First-principles data

Calculations on monoclinic Ca2Ir2InSn3 (Cm) with DFT (PBEsol) (remark: without LO-TO splitting) yield a highest Γ-point phonon frequency of 201 cm⁻¹.

Calculations on orthorhombic Ca2CdSbBi (Cmc2_1) with DFT (PBEsol) (remark: without LO-TO splitting) yield a highest Γ-point phonon frequency of 228 cm⁻¹.

With hybrid DFT (HSE06), we obtain for the (110) cubic RbKNaSb surface (F-43m) (5.8 Å film) an EA of 1.6 eV.

With r2SCAN+D3(BJ), we obtain for the (100) monoclinic La5Ga2 surface (C2/c) (8.0 Å film) a work function of 2.6 eV.

With DFT (r2SCAN), we obtain for the (010) surface of WRuCu2Al6 (Amm2) (6.4 Å film) a work function of 4.6 eV.

With DFT (r2SCAN), we obtain for the (110) chalcopyrite CuBSe2 surface (3.7 Å film) a VBM depth below vacuum of 5.8 eV.

Calculations on a freestanding sheet of rhombohedral TaSe2 (R-3m) (4 layers) with r2SCAN+rVV10 yield a work function of 4.8 eV. Experimentally, TaSe2 (P63/mmc) has a work function of 5.5 eV (film, 4 layers, in-situ ultraviolet photoemission).

With DFT (PBEsol), we obtain for a neutral Ti-on-Co antisite (4-fold site) in cubic Ti4Co7Ge6 (Im-3m) (34-atom cell) a mean outward NN displacement Δr around the defect of 0.101 Å and a greatest distance moved by any host atom of 0.103 Å.

With DFT-LDA, we obtain for the (001) surface of TiV (P4/nmm) (19.3 Å film) a density of states within about 0.2 eV of the Fermi energy of 1.620 states/eV per atom.

Calculations on the (110) cubic ScAu surface (Pm-3m) (9.5 Å film) with hybrid DFT (HSE06) yield a density of states within about 0.2 eV of the Fermi energy of 0.684 states/eV per atom.

With SevenNet-0 (machine-learned potential), we obtain for monoclinic PtNiSi2 (P2_1/m) a ΔH_f of -0.6 eV/atom.

With MS-PBEl, we obtain for a neutral Fe-on-Co antisite (14-fold site) in trigonal FeCoAl (P3m1) (36-atom cell) a density of states within about 0.4 eV of the Fermi energy of 0.646 states/eV per atom, a spin polarization near the Fermi level of -17.94 %, a net magnetic moment of the simulation cell (spin only) of 36.7 μ_B and a max. atomic spin moment m_s of 2.648 μ_B.

Calculations on a neutral Ca vacancy in CaLa2Pd2 (P4/mbm) (30-atom cell) with DFT (r2SCAN) yield a density of states within about 0.4 eV of the Fermi energy of 0.811 states/eV per atom.

With HISS, we obtain for the (100) monoclinic Au8Ag3 surface (C2/m) (8.8 Å film) a work function of 4.8 eV.

Calculations on hexagonal Cu3Ge (P6_3/mmc) with DFT (r2SCAN) yield a density of states within about 0.2 eV of the Fermi energy of 0.268 states/eV per atom.

With HLE16, we obtain for monoclinic Sn3Si2GeN8 (Cm) an orientationally averaged electronic relative permittivity ε_r,∞ of 6.155 and a polarization-averaged long-wavelength refractive index of 2.481.

With hybrid DFT (HSE06), we obtain for neutral Li in an interstitial position in trigonal Rb3KNa2Bi2 (P3m1) (32-atom cell) a computed energy gap between occupied and unoccupied states of 0.000 eV.

Calculations on tetragonal Fe2NiGa (P4/mmm) with DFT (PBEsol) yield a ΔH_f of -0.2 eV/atom.

Calculations on the (110) tetragonal MnFe2Ni surface (P4mm) (3.4 Å film) with HISS yield a density of states within about 0.2 eV of the Fermi energy of 0.254 states/eV per atom, a spin polarization near the Fermi level of -3.14 % and a max. atomic spin moment m_s of 4.204 μ_B.

Calculations on a Cl-on-Se substitution (site 2 of 2) in orthorhombic ordered Mg0.5Zn0.5Se (Pmc2_1) (1 in 16) with DFT (PBEsol) yield a substitution energy E_sub of 0.9 eV.

Calculations on monoclinic Sc2Ir3Rh3B4 (P2/m) with AM05 yield a density of states within about 0.4 eV of the Fermi energy of 0.426 states/eV per atom.

Calculations on neutral He in an interstitial position in tetragonal AlSb (P4_2/mnm) (32-atom cell, Al-rich) with hybrid DFT (HSE06) (remark: doubtful: it includes the strain energy of another functional's geometry) yield a defect formation enthalpy ΔH_f of 0.4 eV.

With rVV10, we obtain for tetragonal Nb2WCrC2 (P4mm) a density of states within about 0.4 eV of the Fermi energy of 0.526 states/eV per atom.

With PBEsol+DMFT, we obtain for half-Heusler TiPtGe (F-43m) a highest long-lived on-site d-electron moment in the paramagnetic (PM) phase of 0.046 μ_B and a largest instantaneous d-shell moment m_inst of 1.557 μ_B.